| Crystal | Symmetry | System | experiment | Method | Remark | Volume per atom [Å³/atom] |
|---|---|---|---|---|---|---|
| YTiZrIr2 | I-4m2 | - | - | HSE03 | - | 20.6 |
| Li5PTe | P4/mmm | - | - | vdW-DF3-opt2 | - | 16.9 |
| CoAgCu2 | Pmm2 | - | - | EAM (force field) | - | 13.3 |
| InGa4As3Bi2 | R3m | - | - | PET-OMat-S (machine-learned potential) | - | 28.9 |
| AgZnPS2O2 | C2 | - | - | r2SCAN | - | 17.8 |
| FrAgSnCl2F4 | C2 | -0.8% (001) biaxial strain | - | HSE06 | - | 26.5 |
| NiPd5In4 | C2/m | - | - | HSE06 | - | 18.7 |
| Ba3In2As2P2 | Cm | -0.75% biaxial strain in the (001) plane | - | r2SCAN | - | 30.6 |
| AgAl7 | Fm-3m | - | - | MACE-MPA-0 (machine-learned potential) | - | 16.6 |
| W | Pm-3n | +1% uniaxial strain along [111] | unstrained W (Pm-3n): volume 16.42 Å³/atom (diffraction) | GFN1-xTB (tight binding) | - | 17.7 |
| B2NP | Pmma | - | - | PET-MAD-S 1.6+D3(BJ) (machine-learned potential) | - | 12.0 |
| ordered Ti0.5Hf0.5N | R-3m | pressurized to 8 GPa | - | TM | - | 10.3 |
| Tl2HfCl4Br2 | C2/m | - | - | r2SCAN | - | 29.8 |
| BiTeSe3 | P2_1/m | pressurized to 1.5 GPa | - | PBEsol | - | 28.7 |
| Pd5Bi | Cmme | [100] axis strained uniaxially by +2.25% | - | PBEsol | - | 16.1 |
| Ru4RhNi | P3m1 | pressurized to 2.5 GPa | - | r2SCAN+rVV10 | - | 12.9 |
| V2NbCu3 | P4/mmm | - | - | HSE06 | - | 13.3 |
| NbRh2Co | Ama2 | - | - | HSE12 | doubtful: the cells may be in different spin or electronic states, so their differences needn't come from the stated change | 13.4 |
| ZnTa4In5 | P4/mmm | - | - | r2SCAN+SOC | - | 19.5 |
| LaLuAg2O6 | R32 | - | - | BEEF-vdW | - | 13.6 |
| In2BiO5 | C2/c | - | - | MACE-MPA-0 (machine-learned potential) | - | 14.7 |
| ordered SnTaTe0.25Se0.75 | I4mm | - | - | BEEF-vdW | - | 24.7 |
| Na2MnSnSe4 | I-4 | - | - | PET-OMat-S+D3(BJ) (machine-learned potential) | doubtful: it relaxed to a cell whose proportions differ from the given one's by over 8% | 27.1 |
| ordered Sn0.5Ge0.5Se0.5Te0.5 | R3m | -1% (10-10) biaxial strain | - | PBEsol | - | 26.0 |